| Formula | Symmetry | System | Method | Remark | Result | experiment |
|---|---|---|---|---|---|---|
| IrSF | #156 | - | DFT (LDA) | - | hole eff. mass (directional harmonic avg.) 0.736 m0 | - |
| Sr2OTe | #129 | at 2 GPa | MS2 | - | theoretical minimum direct band gap 2.151 eV | - |
| Y3Au2Al7 intermetallic | #166 | - | DFT (LDA) | - | DOS near E_F (about ±0.4 eV) 0.384 states/eV per atom | - |
| orthorhombic chromium monoboride | - | +4.5% [001]/[010] shear strain | r2SCAN+rVV10 | - | theoretical electronic band gap 0.00 eV | unstrained CrB (orthorhombic, Bf type, Cmcm): band gap = 0 eV (metallic, no gap) |
| PbSnO3 | R-3 | - | DFT-r2SCAN | - | volume per atom 17.2 Å³ per atom | PbSnO3 (Fd-3m): volume = 15.39 Å³/atom (diffraction) |
| Ca2MgRu2 intermetallic | #71 | - | DFT (LDA) | - | theoretical electronic band gap 0.00 eV | - |
| TaAg2 | Immm | - | PET-OMat-S (machine-learned potential) | - | K_0 137 GPa | - |
| magnesium silver bismuth antimonide (Mg4Ag4Bi3Sb) | #107 | - | DFT-r2SCAN | - | c33 79.40 GPa; c44 14.29 GPa; Poisson's ratio (Voigt–Reuss–Hill average) 0.384; aggregate compressional wave velocity V_P 3.121 km s⁻¹; transverse wave speed c_T in a polycrystalline solid 1.355 km s⁻¹; Debye characteristic temperature from elastic data 159.7 K | - |
| C7H8O2Te | #2 | at 1 GPa | r2SCAN+D3(BJ)-ATM | - | volume per atom 9.9 Å³ per atom | - |
| C10H8N2 | #14 | at 3 GPa | BEEF-vdW | - | theoretical electronic band gap 3.10 eV | - |
| Co3AuNi4 intermetallic | #8 | - | DFT-HSE06 | doubtful: it includes the strain energy of another functional's geometry | formation energy per atom 0.01 eV/atom | - |
| TiNiPb intermetallic | #63 | - | PET-OMat-S (machine-learned potential) | - | formation energy per atom -0.07 eV/atom | - |
| Mn2Pb3Se3Te2 | R-3m | - | PET-OMat-S (machine-learned potential) | - | minimum optical phonon frequency ω_min at the Γ point (imaginary modes negative) 23.14 cm⁻¹ | - |
| GdScSi | I4/mmm | +3% biaxial strain in the (001) plane | PBEsol+SOC | - | theoretical electronic band gap 0.00 eV | - |
| Na6Si2O7 (sodium pyrosilicate) | #13 | - | SevenNet-0 (machine-learned potential) | - | formation energy per atom -2.19 eV/atom | Na6Si2O7 (phase not stated): formation enthalpy = -3632 kJ/mol, or -2.5095 eV/atom (298 K) |
| rhombohedral bismuth(III) selenide | #166 | under uniaxial strain of -1% in the [11-20] direction | rev-vdW-DF2 | - | strain energy per atom 0.550 meV atom⁻¹; applied uniaxial stress (σ > 0 for tension) -0.597 GPa | - |